Calculations on rock-salt RbF in Fm-3m with DFT (PBE) (remark: without LO-TO splitting) yield a highest Γ-point phonon frequency of 132 cm^-1. In the lab, it shows a highest zone-centre phonon of 156 cm⁻¹ (far-infrared reflection). Calculations on AgCo2Sn in F-43m with MACE-MPA-0 (machine-learned potential) yield an elastic constant C11 of 119.9 GPa, an elastic constant C12 of 137.2 GPa and an elastic constant C44 of -154.2 GPa. Calculations on SnAl in P63/mmc with DFT (PBEsol) yield a formation energy of 0.31 eV atom⁻¹. Calculations on Bi3Fe2AlO9 in Cmmm with DFT-LDA (remark: doubtful: it includes the strain energy of another functional's geometry) yield a formation energy of -1.58 eV atom⁻¹. Calculations on fluorite-type BaBr2 in Fm-3m with DFT (PBE) yield a bulk modulus of 24 GPa. Experiment gives BaBr2 (Pnma) a bulk modulus of 38.6 GPa. With MEAM (force field), we obtain for MnFeNi in I4mm a G_VRH of 53.98 GPa and a VRH Young's modulus of 145.7 GPa. In the lab, MnFeNi (alloy, Fm-3m) shows a shear modulus of 76.1 GPa (293 K). Calculations on Ti4CrMoN6 in C2/m (+2.4% uniaxial strain along [100]) with DFT (PBEsol) yield a unit-cell edge length a of 5.266 angstrom, a cell length b of 8.850 angstrom, a lattice parameter c of 5.108 angstrom, a crystallographic density Dx of 6.280 g/cm3, an avg. NN distance rNN of 2.076 angstrom and a d_min(Mo–first shell) of 2.142 angstrom. With DFT (PBEsol), we obtain for Li8VO6 in R-3 a unit-cell edge length a of 5.312 angstrom, a lattice parameter c of 14.80 angstrom, a crystallographic density Dx of 2.789 g/cm3, an avg. NN distance rNN of 1.908 angstrom, a d_min(Li–first shell) of 1.871 angstrom and a longest Li–X distance (X = first-shell neighbor) of 2.460 angstrom. Calculations on Sc2GeSiO7 in Cm (+0.8% biaxial strain in the (001) plane) with DFT (PBEsol) (remark: doubtful) yield a mh* (harmonic average over directions) of 2.898 m_e. Calculations on HfSi2N4 in R3m with HSE06@PBE yield a calculated energy band gap of 3.68 eV. Calculations on Ni4ZnO5 in Immm (+3% biaxial strain in the (001) plane) with DFT (PBE) yield a maximum site-projected spin moment of 1.564 Bohr magnetons and a mean in-plane normal stress in the tension-positive convention of 7.359 GPa. With DFT (PBEsol), we obtain for ordered KAgSe0.5Te0.5 in P4mm (+2% biaxial strain in the (001) plane, other dimensions held) a calculated energy band gap of 0.50 eV. With rVV10, we obtain for Ga2AlB2N5 in Imm2 (-3.6% biaxial strain in the (001) plane) a cell volume per atom of 8.7 Å3/atom. Calculations on ordered LaGa0.5Al0.5O3 in P4/mmm with DFT (PBEsol) yield a cell volume per atom of 11.1 Å3/atom. Calculations on InGa5Al2N8 in P-42m with DFT (PBEsol) yield a formation energy of -0.70 eV atom⁻¹. With DFT (r2SCAN), we obtain for Ni6Al7In2 in R3 (+2.4% uniaxial strain along [1-100]) an electronic DOS in a window of about ±0.4 eV centered on the Fermi energy of 0.284 states/eV per atom.